InLaPt₂Al₂ (space group No. 164) by r2SCAN+SOC => volume 20.2 Å³ per atom
Hf2ZrNbN4 (space group P-6m2) by AM05 => volume 11.2 Å³ per atom
B20 PdGa by PET-OMAD-S (machine-learned potential) => volume 14.5 Å³ per atom [measured: volume = 14.68 Å³/atom (295 K, diffraction)]
Ba₂SrCa₃As₆ (space group No. 155) by HSE => volume 30.6 Å³ per atom
3R graphite (C), -2.4% biaxial strain in the (0001) plane by GFN1-xTB (tight binding) => volume 8.2 Å³ per atom [measured: unstrained C (R-3m): volume = 8.74 Å³/atom (diffraction)]
SrCa₂LaNi (space group No. 123), -1.5% biaxial strain in the (100) plane by vdW-DF-cx => volume 34.2 Å³ per atom
NbV₂Mo₃ (space group No. 12) by HISS => volume 14.9 Å³ per atom
CdAlBiSe (space group No. 160) by PET-OMAD-S (machine-learned potential) => volume 29.9 Å³ per atom
BeCN₂ (space group No. 119), -1% uniaxial strain along [001] by GGA-PBEsol => volume 9.4 Å³ per atom
SbSBr (space group No. 12), at 8 GPa by rVV10 => volume 23.2 Å³ per atom [measured: SbSBr (Pnma) at ambient pressure: volume = 26.18 Å³/atom (diffraction)]
PtTa₂S₄Se₂ (space group No. 12) by r2SCAN+D3(BJ) => volume 20.2 Å³ per atom
ordered Ge₀.₂₅Si₀.₇₅ (space group No. 67) by SOGGA => volume 21.7 Å³ per atom
ordered Hg₀.₇₅Zn₀.₂₅Se (space group No. 160), +2% biaxial strain in the (11-20) plane by r2SCAN+D4 => volume 28.0 Å³ per atom
B1 GaP by GGA-PBEsol => volume 16.5 Å³ per atom [measured: GaP (F-43m): volume = 20.24 Å³/atom (diffraction)]
CuF₃ (space group No. 182) by GGA-PBEsol => volume 10.7 Å³ per atom
BaCd₂ (space group No. 227) by PBEsol+D3(BJ) => volume 27.2 Å³ per atom